{"formula": "Br4 Fe1 Li1", "sg": "I-4, tetragonal", "xc": "hybrid DFT (HSE06)", "lowest optical phonon at the zone centre (negative if imaginary) [cm⁻¹]": 30.19}
{"formula": "SmOBr", "sg": "P4/nmm", "xc": "GAM", "density of states within about 0.4 eV of the Fermi level [states/eV per atom]": 2.579, "spin polarisation near the Fermi level [%]": 98.72, "largest spin moment on one atom [μB]": 5.392}
{"formula": "Ca6SnSe2S6", "sg": "Fm-3m", "xc": "DFT (PBEsol)", "volume [Å³ per atom]": 24.5}
{"formula": "ordered Ta3Te1.5S0.5", "sg": "Amm2, orthorhombic", "case": "uniaxially strained by -2% along [010]", "xc": "r2SCAN+D3(BJ)", "volume [Å³ per atom]": 21.2}
{"formula": "wurtzite cadmium selenide", "sg": "P63mc, hexagonal", "case": "(11-20) plane strained biaxially by +0.8%", "xc": "Stillinger-Weber (force field)", "energy relative to the unstrained cell [meV/atom]": 1.185, "mean in-plane stress, positive in tension [GPa]": 0.850}
{"formula": "YNiB2", "sg": "Amm2", "case": "on the lattice of YNiC2", "xc": "DFT (PBEsol)", "computed band gap [eV]": 0.00}
{"formula": "Ta2O5 (tantala)", "sg": "Cmmm, orthorhombic", "case": "+2.4% (010) biaxial strain, out-of-plane dimension fixed", "xc": "DFT (r2SCAN)", "energy relative to the unstrained cell [meV/atom]": 28.71, "mean in-plane stress, positive in tension [GPa]": 13.12}
{"formula": "C4 V1 Zr3", "sg": "Cmmm, orthorhombic", "case": "constrained to the Zr3TaC4 lattice", "xc": "DFT (PBEsol)", "density of states within about 0.2 eV of the Fermi level [states/eV per atom]": 0.370}
{"formula": "Bi1 Ge1 Te2", "sg": "R-3m, rhombohedral", "xc": "HISS", "density of states within about 0.2 eV of the Fermi level [states/eV per atom]": 0.447, "mean Fermi velocity [10⁵ m/s]": 10.02}
{"formula": "Cu1 Zn2", "sg": "P4/nmm, tetragonal", "case": "(001) plane strained biaxially by -2.4%", "xc": "MGGAC", "density of states within about 0.2 eV of the Fermi level [states/eV per atom]": 0.209}
{"formula": "Ga1 Nb1 Zn2", "sg": "P4/mmm, tetragonal", "xc": "hybrid DFT (HSE06)", "computed band gap [eV]": 0.00}
{"formula": "ordered ZnGe0.5Si0.5As2", "sg": "I-42m, tetragonal", "xc": "hybrid DFT (HSE06)", "computed band gap [eV]": 0.43}
{"formula": "TiTe (titanium monotelluride)", "sg": "Pnma, orthorhombic", "xc": "BEEF-vdW", "formation energy [eV per atom]": -0.61}
{"formula": "C2 Si3", "sg": "Cm, monoclinic", "case": "(001) plane strained biaxially by +0.8%", "xc": "DFT (r2SCAN)", "remark": "without LO-TO splitting", "highest zone-center phonon [cm⁻¹]": 930}
{"formula": "ordered Ge0.75Si0.25O2", "sg": "R-3, rhombohedral", "xc": "PET-OMat-S (machine-learned potential)", "volume [Å³ per atom]": 8.6}
{"formula": "MoSSe", "sg": "P21/m", "xc": "rVV10", "volume [Å³ per atom]": 20.2}
{"formula": "ordered Sc0.5Ga0.5N", "sg": "R3m, rhombohedral", "xc": "DFT (PBEsol)", "computed smallest direct gap [eV]": 2.193}
{"formula": "LiAlI4 (lithium tetraiodoaluminate)", "sg": "I-4, tetragonal", "xc": "PET-OMat-S (machine-learned potential)", "lowest optical phonon at the zone centre (negative if imaginary) [cm⁻¹]": 23.37}
{"formula": "C4 Ti1 V3", "sg": "Pmm2, orthorhombic", "xc": "DFT (PBEsol)", "transverse speed of sound in a polycrystal [km/s]": 3.799, "elastic Debye temperature [K]": 563.9}
{"formula": "ordered HfSiTe0.5Se0.5", "sg": "P4mm, tetragonal", "xc": "LDA+SOC", "density of states within about 0.2 eV of the Fermi level [states/eV per atom]": 0.091}
{"formula": "ordered Cu2CdSi0.5Ge0.5S4", "sg": "Pm, monoclinic", "xc": "hybrid DFT (HSE06)", "density [g/cm³]": 4.379, "mean distance to the nearest neighbour [Å]": 2.264, "lattice constant a [Å]": 6.296, "lattice constant b [Å]": 7.689, "lattice constant c [Å]": 6.550, "β of the conventional cell [°]": 90.09}
{"formula": "HfPt4Se9Te", "sg": "P3m1", "case": "+0.8% biaxial strain in the (0001) plane", "xc": "GFN1-xTB (tight binding)", "remark": "doubtful: it relaxed to a cell whose proportions differ from the given one's by over 8%", "density of states within about 0.4 eV of the Fermi level [states/eV per atom]": 0.614, "energy relative to the unstrained cell [meV/atom]": 0.629, "mean in-plane stress, positive in tension [GPa]": 0.703}
{"formula": "ordered AgZnAl0.5Ga0.5S3", "sg": "P1, triclinic", "xc": "PET-MAD-S 1.6 (machine-learned potential)", "formation energy [eV per atom]": -0.85}
{"formula": "Nb2TaMo4", "sg": "R3m", "xc": "optB86b-vdW", "density of states within about 0.2 eV of the Fermi level [states/eV per atom]": 0.527}
{"formula": "Br2 Cl4 Rb2 Se1", "sg": "I4/mmm, tetragonal", "xc": "rSCAN", "volume [Å³ per atom]": 29.9}
{"formula": "Ag2 Cl6 Na1 Sc1", "sg": "R3, rhombohedral", "xc": "DD-RSH-CAM", "computed band gap [eV]": 6.30}
{"formula": "Mg5Ni", "sg": "P4/mmm", "xc": "DFT (LDA)", "remark": "doubtful: it includes the strain energy of another functional's geometry", "formation energy [eV per atom]": -0.03}
{"formula": "Mg1 Mn3 S1 Se1 Te2", "sg": "Pm, monoclinic", "case": "constrained to the MgCd3SeSTe2 lattice", "xc": "mBJ", "magnetic moment [μB per atom]": 1.88}
{"formula": "Ca1 Pt1 Ru1 Si2", "sg": "I-4m2, tetragonal", "xc": "PBEsol+DMFT", "largest lasting moment of a d shell in the paramagnet [μB]": 0.052, "largest instantaneous moment of a d shell [μB]": 1.390, "mass enhancement of the quasiparticles": 1.046}
{"formula": "hexagonal molybdenum ditelluride", "case": "uniaxially strained by -1.5% along [0001]", "xc": "rev-vdW-DF2", "volume [Å³ per atom]": 25.2, "experiment": "unstrained MoTe2 (P63/mmc): volume = 24.96 Å³/atom (diffraction)"}
{"formula": "MoNi4", "sg": "I4/m", "case": "+1.5% biaxial strain in the (001) plane", "xc": "HISS", "computed band gap [eV]": 0.00, "experiment": "unstrained MoNi4 (I4/m): band gap = 0 eV (metallic, no gap)"}
{"formula": "ordered Al0.5Ga1.5Se3", "sg": "P1, triclinic", "xc": "rSCAN", "remark": "doubtful: it includes the strain energy of another functional's geometry", "formation energy [eV per atom]": -0.78}